Computed values

Cs2AcLaSe4 (P2/m, monoclinic) was studied in GGA-PBEsol, where its Debye temperature ΘD from the average sound velocity equals 182.3 K.

Within PET-OMat-S (machine-learned potential), ferroelectric orthorhombic HfO2 ([100], [010] shear strain component = +2.4%) is found to have a ΔE vs. the undeformed cell of 2.471 meV per atom and a τ of 2.950 GPa.

TiIrGe (P-6m2, hexagonal) (uniaxially strained by +0.75% along [0001]) was studied in PET-OMat-S (machine-learned potential), where its lowest ω_opt(Γ) (< 0 if imaginary) equals 104.4 cm⁻¹.

Within GGA-PBEsol, InBN2 (P-4m2) (remark: without LO-TO splitting) is found to have a highest Γ-point phonon frequency of 881 cm⁻¹.

Within PET-OMat-S (machine-learned potential), Ba4SbI2Cl3 (Cm, monoclinic) is found to have a Debye temperature ΘD from the average sound velocity of 117.2 K.

Within PET-MAD-S 1.6 (machine-learned potential), Ba2CuPdSn6 (Amm2) is found to have a bulk modulus B of 54 GPa.

LiSr2PO (P4/mmm, tetragonal) was studied in GGA-PBEsol, where its C44 equals 42.93 GPa, its Voigt-Reuss-Hill Poisson ratio ν_VRH equals 0.199, its longitudinal wave velocity of the polycrystalline aggregate equals 5.636 km s⁻¹, its transverse wave speed cT in a polycrystalline solid equals 3.455 km s⁻¹ and its Debye temperature ΘD from the average sound velocity equals 418.6 K.

H4PbNCl3 (R3, rhombohedral) (at a pressure of 4 GPa) was studied in HSE, where its calculated direct gap Eg,dir equals 3.395 eV.

Within HSE, KAcPb2Se4 (I4/mmm, tetragonal) is found to have a calculated band gap of 1.53 eV.

Within r²SCAN, Ba3NBi (P63/mmc, hexagonal) is found to have an E_form of -1.04 eV atom⁻¹.

TlInS2 (R3m, rhombohedral) was studied in SCAN, where its calculated direct gap Eg,dir equals 1.679 eV. Measurements on TlInS2 (layered, C2/c) find a smallest direct gap of 2.58 eV (10 K, absorption and reflection spectroscopy).

Zn4AsPN6 (Cm, monoclinic) (-1% (010) biaxial strain) was studied in r²SCAN, where its unit-cell parameter a equals 5.455 Å, its lattice parameter b equals 9.526 Å, its lattice parameter c equals 4.996 Å, its calculated density equals 5.776 g cm⁻³, its avg. NN distance rNN equals 1.789 Å and its shortest P–X distance (X in the first shell) equals 1.617 Å.

Li8Al (I4/mmm) was studied in r²SCAN (remark: without LO-TO splitting), where its highest Γ-point phonon frequency equals 343 cm⁻¹.

Within r²SCAN, ZrAl2Si (Cmcm, orthorhombic) is found to have a V/N of 16.6 Å^3/atom.

Within GFN1-xTB (tight binding), wurtzite BP (P63mc, hexagonal) is found to have a lowest ω_opt(Γ) (< 0 if imaginary) of 191.6 cm⁻¹.

CsPbBr3 (R-3c) (+3% biaxial strain in the (0001) plane, other dimensions held) was studied in DFT-LDA (remark: without LO-TO splitting), where its highest Γ-point phonon frequency equals 154 cm⁻¹.

Within TPSS, B3 TiN is found to have a V/N of 12.2 Å^3/atom. When TiN (Fm-3m) is measured, the volume is 9.49 Å³/atom (diffraction).

Ca2Sn2SiP (P4mm, tetragonal) was studied in mBEEF, where its V/N equals 26.9 Å^3/atom.

Within PET-MAD-S 1.6 (machine-learned potential), FrKCl2 (R-3m) is found to have an E_form of -2.16 eV atom⁻¹.

BeZnPbTe3 (Cc, monoclinic) was studied in HSE, where its calculated direct gap Eg,dir equals 2.069 eV.

PrNiB2 (Amm2, orthorhombic) was studied in GGA-PBEsol, where its V/N equals 13.7 Å^3/atom.

Within PET-OMat-S (machine-learned potential), Nb2WZn (P4/mmm, tetragonal) (remark: without LO-TO splitting) is found to have a highest Γ-point phonon frequency of 219 cm⁻¹.

Within rSCAN, PtGaGe (F-43m) (on the lattice of CoGaGe) is found to have a calculated band gap of 0.00 eV.

Within r²SCAN, Mg4InGaAs2N8 (Pm, monoclinic) (at the lattice parameters of Mg4InGaSb2N8) is found to have a lowest ω_opt(Γ) (< 0 if imaginary) of 117.0 cm⁻¹, an average high-frequency dielectric constant of 5.159 and a long-wavelength refractive index n∞ averaged over polarisation directions of 2.271.